DFT results

At the HSE level, CuAgO3 in C2 (1 + 1 superlattice) shows a calculated band gap of 1.5 eV.
At the r²SCAN level, Zn2TaN3 in Cmc21 shows a volume of 13 Å³ per atom.
According to HSE, Si2SnGe in P-4m2 (2 + 2 superlattice) has a calculated band gap of 0.9 eV.
At the MACE-MPA-0+D3(BJ) (machine-learned potential) level, Hf2Fe3As2 in R3m shows an elastic constant C44 of 74.19 GPa, a highest zone-centre vibration of the computed cell of 245.1 cm⁻¹, a Poisson's ratio (Hill average) of 0.349, a longitudinal speed of sound in a polycrystal of 5.035 km/s, a transverse speed of sound in a polycrystal of 2.426 km/s and an elastic Debye temperature of 336.6 K.
According to TPSSh, monoclinic La$_2$Se$_3$ (dilanthanum triselenide) in No. 11 has a calculated band gap of 1.2 eV. In the lab, La2Se3 (I-43d) shows a band gap of 2.3 eV.
At the LDA level, tetragonal AgZr$_4$ in No. 139 (remark: doubtful: it includes the strain energy of another functional's geometry) shows an energy of formation of 0.0 eV per atom.
At the PET-OMAD-S (machine-learned potential) level, hexagonal In$_4$AuAg in No. 187 ((1,1) superlattice) shows a volume of 22 Å³ per atom.
At the vdW-DF-C09 level, monoclinic SiGeSe$_2$S$_2$ in No. 4 ((2,2) superlattice) shows a hole mass (harmonic mean over directions) of 0.663 m_e.
According to optB88-vdW, Ba2GaNbO6 in Fm-3m (remark: doubtful: it includes the strain energy of another functional's geometry) has an energy of formation of -3.1 eV per atom.
According to PET-MAD-S 1.6 (machine-learned potential), orthorhombic Sc$_2$SeSF$_2$ in No. 25 ((3,3) superlattice) has an energy of formation of -2.9 eV per atom.
At the PET-OMat-S (machine-learned potential) level, hexagonal NiHfGe in No. 187 shows a volume of 16 Å³ per atom.
According to r²SCAN, Y2FeAg in P4/mmm has a density of states within about 0.4 eV of the Fermi level of 0.920 states/eV per atom, a spin polarisation near the Fermi level of -31.26 % and a largest spin moment on one atom of 2.472 μB.
At the MACE-MPA-0 (machine-learned potential) level, CoAg2NiAl4 in Pmmm shows an elastic Debye temperature of 356.6 K.
At the PBEsol+SOC level, tetragonal Pd$_2$Zr$_2$Gd in No. 139 shows a calculated band gap of 0.0 eV.
At the r2SCAN+D3(BJ) level, 1T-hafnium(IV) telluride shows a bulk modulus of 26 GPa.
At the HSE level, orthorhombic Sc$_2$AgCuS$_4$ in No. 17 ((2,2) superlattice) shows an onset of strong absorption (10 per μm) of 3.328 eV, a reflectance at 589 nm of 18.71 %, a refractive index at 589 nm of 2.525, an extinction coefficient at 589 nm of 0.000, a refractive index at 193 nm of 2.034 and an extinction coefficient at 193 nm of 1.284.
According to r²SCAN, FeReAu2Ga4 in P2/m (2 + 2 superlattice) (remark: doubtful) has an energy of formation of 0.0 eV per atom.
At the HSE level, tetragonal Al$_2$YLaO$_6$ in No. 123 ((2,2) superlattice) shows an energy of formation of -3.4 eV per atom.
According to PBEsol+DMFT, tetragonal Ga$_4$Co$_2$Mn in No. 123 has a largest lasting moment of a d shell in the paramagnet of 1.640 μB, a largest instantaneous moment of a d shell of 2.438 μB and a mass enhancement of the quasiparticles of 2.792.
According to r2SCAN+D3(BJ), monoclinic Cs$_2$CAs$_2$ in No. 12 has an energy of formation of -0.2 eV per atom.
According to r2SCAN+rVV10, orthorhombic TlRbF$_2$ in No. 51 ((4,4) superlattice) has a mean electron mass of 0.51 electron masses.
At the r²SCAN level, orthorhombic PtIrNb$_2$Si$_2$ in No. 26 ((1,1) superlattice) shows a density of 11.64 g/cm³, a mean distance to the nearest neighbour of 2.486 Å, a lattice constant a of 3.791 Å, a lattice constant b of 7.336 Å, a lattice constant c of 6.457 Å and a mean distance from Pt to its 4 nearest neighbours of 2.450 Å.
At the HSE level, orthorhombic CuBSeS in No. 24 ((1,1) superlattice) shows a volume of 15 Å³ per atom.
According to SCAN+rVV10, chalcopyrite zinc germanium diarsenide in No. 122 (remark: doubtful: it includes the strain energy of another functional's geometry) has an energy of formation of -0.2 eV per atom. In experiments on it, the formation enthalpy is -73.2 kJ/mol.
According to SCAN, orthorhombic Al$_4$PtNi in No. 59 ((2,2) superlattice) has a calculated band gap of 0.0 eV.
According to HSEsol+SOC, orthorhombic LuYGe$_2$ in No. 57 ((2,2) superlattice) has a calculated band gap of 0.0 eV.
According to GGA-PBEsol, YPdAsP in P4/nmm has a density of 6.892 g/cm³, a mean distance to the nearest neighbour of 2.655 Å, a lattice constant a of 3.905 Å, a lattice constant c of 9.519 Å and a mean distance from Y to its 12 nearest neighbours of 3.029 Å.
According to r2SCAN+D3(BJ), trigonal Y$_2$H$_2$ClI$_3$ in No. 156 has a hole mass (harmonic mean over directions) of 1.187 m_e.
According to HSE, Mg2SnGeO6 in C2/m (1 + 1 superlattice) has an onset of strong absorption (10 per μm) of 5.542 eV, a reflectance at 589 nm of 9.187 %, a refractive index at 589 nm of 1.870, an extinction coefficient at 589 nm of 0.000, a refractive index at 193 nm of 2.093 and an extinction coefficient at 193 nm of 0.260.
At the r²SCAN level, MnRuAs2P2 in P2 (2 + 2 superlattice) shows a calculated band gap of 0.0 eV.
According to LDA, Cr3Si-type PtNb$_3$ (remark: doubtful: it includes the strain energy of another functional's geometry) has an energy of formation of -0.4 eV per atom.
According to TM, AlB2-type hafnium diboride in No. 191 has a volume of 10 Å³ per atom. When it is measured, the volume is 9.90 Å³/atom (diffraction).